Computed values

ordered Mg0.75Zn0.25O in Pm-3m, no. 221 by DFT-PBE (remark: without LO-TO splitting) → top zone-centre optical mode 506 cm-1
ordered Hf0.5Ti0.5N in P-6m2, no. 187 by PET-OMAD-S (machine-learned potential) (remark: without LO-TO splitting) → top zone-centre optical mode 681 cm-1
MoN2V in R-3m, no. 166 by PET-OMAD-S (machine-learned potential) (remark: without LO-TO splitting) → top zone-centre optical mode 608 cm-1
α-CTa2 in P-3m1, no. 164, (0001) plane strained biaxially by +2.4%, remaining dimensions unchanged by PET-MAD-S 1.6 (machine-learned potential) (remark: without LO-TO splitting) → top zone-centre optical mode 605 cm-1
ordered Sn0.5Si0.5O2 in Cmmm, no. 65, 2 GPa by MACE-MPA-0+D3(BJ) (machine-learned potential) (remark: without LO-TO splitting) → top zone-centre optical mode 847 cm-1
In3GaPSb3 in Pmm2, +2.25% biaxial strain in the (001) plane by MACE-MPA-0 (machine-learned potential) (remark: without LO-TO splitting) → top zone-centre optical mode 271 cm-1
rhombohedral Bi2Se3, biaxially strained by +3% in the (0001) plane by DFT (LDA) (remark: without LO-TO splitting) → top zone-centre optical mode 170 cm-1 [lab value: unstrained Bi2Se3 (R-3m): highest zone-centre phonon = 180 cm⁻¹ (bulk A1g(2) mode, cooled in He-flow cryostat, Raman scattering)]
B2 PdAl in Pm-3m, at 5 GPa by revPBE (remark: without LO-TO splitting) → top zone-centre optical mode 239 cm-1
L10 NiFe in P4/mmm, at 1.5 GPa by DFT-PBEsol (remark: without LO-TO splitting) → top zone-centre optical mode 304 cm-1
spinel Ga2MgO4 in Fd-3m, no. 227, biaxially strained by -1% in the (001) plane by DFT-PBEsol (remark: without LO-TO splitting) → top zone-centre optical mode 686 cm-1 [lab value: unstrained Ga2MgO4 (alloy, Fd-3m): highest zone-centre phonon = 744 cm⁻¹ (Raman)]
Cs4O6TeW in P3, no. 143 by DFT (LDA) (remark: without LO-TO splitting) → top zone-centre optical mode 930 cm-1
alpha-O2Pt in P-3m1, no. 164, (0001) plane strained biaxially by +3.6%, remaining dimensions unchanged by DFT (LDA) (remark: without LO-TO splitting) → top zone-centre optical mode 535 cm-1 [lab value: unstrained O2Pt (α, P-3m1): highest zone-centre phonon = 560 cm⁻¹ (Eg, highest of Raman-active modes only, Raman scattering)]